Computed values

Calculations on orthorhombic AuNi₃Sn₄ in Pmma with PET-OMat-S (machine-learned potential) (remark: without LO-TO splitting) yield a highest zone-center phonon of 237 cm⁻¹.

With DFT-LDA, we obtain for tetragonal Ba₂CaTeO₆ in I4/m (remark: doubtful; without LO-TO splitting) a highest zone-center phonon of 753 cm⁻¹. In experiments on Ba2CaTeO6 (Fm-3m), the highest zone-centre phonon is 748 cm⁻¹ (powder, Raman).